DFT results

| Formula | Symmetry | System | Functional | Result | observed |
|---|---|---|---|---|---|
| indium telluride (In2Te3) | #9 | - | hybrid DFT (HSE06) | calculated smallest direct gap 1.31 eV | In2Te3 (F-43m): smallest direct gap 1.14 eV (298 K) |
| ScGaN2 | P3m1 | - | r²SCAN+rVV10 | m*_DOS,e 2.00 mₑ; lightest principal electron mass 0.47 mₑ; m*e along the heaviest axis 1.65 mₑ; vertical energy gap from the conduction band edge to the next band up 1.75 eV; hole density-of-states effective mass 1.71 mₑ; lowest hole effective mass in any crystal direction 0.68 mₑ | - |
| Y-In compound Y3In5 | #63 | - | r²SCAN, from the Fermi surface | ⟨ωp⟩ 3.12 eV | - |
| Ti-Nb compound TiNb2 | #164 | spin polarisation off | DFT (r2SCAN) | average volume per atom 18 A^3/atom | - |
| barium calcium tungsten oxide (Ba2CaWO6) | #87 | - | G0W0 with spin-orbit coupling | calculated band gap 4.8 eV | band gap 3.6 eV (powder, diffuse reflectance) |
| ordered Ga0.5Al0.5N | #156 | - | hybrid DFT (HSE06) | calculated band gap 4.2 eV | - |
| Zn(OH)F | #62 | - | DFT (r2SCAN) | calculated band gap 3.4 eV | Zn(OH)F (Pna21): optical gap 3.25 eV (298 K, indirect transition assumed, UV-Vis Tauc plot) |
| K2PdSe2 | Immm | - | hybrid DFT (HSE06) | calculated band gap 1.6 eV | - |